* Sr₄AsS₂ [Cmmm]: r2SCAN+rVV10 largest atom-resolved magnetic moment 0.04 μB, net magnetization 0.05 T, magnetic energy difference ΔE = E_other − EFM (lowest-energy other order) 32 meV per magnetic atom
* Mn₃CoGa [P2₁3]: r²SCAN (remark: the magnetic order is undecided) largest atom-resolved magnetic moment 3.68 μB, net magnetization 0.00 T, Fermi-level spin polarization magnitude 0.0 %, magnetic energy difference ΔE = E_other − EFM (lowest-energy other order) -46 meV per magnetic atom
* Ni₆Fe₃Si₃O₁₆ [C2]: HSE06 largest atom-resolved magnetic moment 3.76 μB, net magnetization 0.69 T, magnetic energy difference ΔE = E_other − EFM (lowest-energy other order) -57 meV per magnetic atom
* LiVPd2 [I4/mmm]: r²SCAN largest atom-resolved magnetic moment 2.01 μB, net magnetization 0.00 T, Fermi-level spin polarization magnitude 0.0 %, magnetic energy difference ΔE = E_other − EFM (lowest-energy other order) -24.1 meV per magnetic atom
* LaLuSb [I4/mmm]: r²SCAN largest atom-resolved magnetic moment 0.29 μB, net magnetization 0.00 T, Fermi-level spin polarization magnitude 0.0 %, magnetic energy difference ΔE = E_other − EFM (lowest-energy other order) -7 meV per magnetic atom
* Fe3TiO6 [P1]: r2SCAN+U largest atom-resolved magnetic moment 3.94 μB, net magnetization 0.68 T, magnetic energy difference ΔE = E_other − EFM (lowest-energy other order) -78.1 meV per magnetic atom
* Ba₂Os₂Ir₂B [Imm2]: r²SCAN largest atom-resolved magnetic moment 0.46 μB, net magnetization 0.00 T, Fermi-level spin polarization magnitude 0.0 %, magnetic energy difference ΔE = E_other − EFM (lowest-energy other order) -2 meV per magnetic atom
* CrS₂ [P2/c]: GGA-PBE largest atom-resolved magnetic moment 1.80 μB, net magnetization 0.00 T, magnetic energy difference ΔE = E_other − EFM (lowest-energy other order) -73 meV per magnetic atom
* CoVO3F [Pc]: r2SCAN+U largest atom-resolved magnetic moment 2.57 μB, net magnetization 0.00 T, magnetic energy difference ΔE = E_other − EFM (lowest-energy other order) -6 meV per magnetic atom
* FeGaAs₂ [I-42d]: r²SCAN largest atom-resolved magnetic moment 3.31 μB, net magnetization 0.00 T, magnetic energy difference ΔE = E_other − EFM (lowest-energy other order) -379.7 meV per magnetic atom
* Mn₆Si₅ [Ibam]: r²SCAN largest atom-resolved magnetic moment 3.30 μB, net magnetization 1.29 T, Fermi-level spin polarization magnitude 18 %, magnetic energy difference ΔE = E_other − EFM (lowest-energy other order) 15 meV per magnetic atom
* Cs2AgFeF6 [Fm-3m]: r²SCAN largest atom-resolved magnetic moment 4.01 μB, net magnetization 0.00 T, magnetic energy difference ΔE = E_other − EFM (lowest-energy other order) -7 meV per magnetic atom
* CrNi₂H₂ [C2/m]: r²SCAN largest atom-resolved magnetic moment 2.64 μB, net magnetization 0.00 T, Fermi-level spin polarization magnitude 0.0 %, magnetic energy difference ΔE = E_other − EFM (lowest-energy other order) -273 meV per magnetic atom
* NiTa2O6 [P42/mnm]: r2SCAN+U largest atom-resolved magnetic moment 1.71 μB, net magnetization 0.00 T, magnetic energy difference ΔE = E_other − EFM (lowest-energy other order) -4 meV per magnetic atom [lab value: ordered moment 1.6 μB (for Ni, 1.5 K, neutron powder diffraction)]
* Zr2NbAl [P42/mmc]: r²SCAN largest atom-resolved magnetic moment 0.08 μB, net magnetization 0.07 T, Fermi-level spin polarization magnitude 16 %, magnetic energy difference ΔE = E_other − EFM (lowest-energy other order) 2 meV per magnetic atom
* Na₂MnAs [P4/nmm]: r²SCAN largest atom-resolved magnetic moment 3.95 μB, net magnetization 0.00 T, Fermi-level spin polarization magnitude 0.0 %, magnetic energy difference ΔE = E_other − EFM (lowest-energy other order) -425 meV per magnetic atom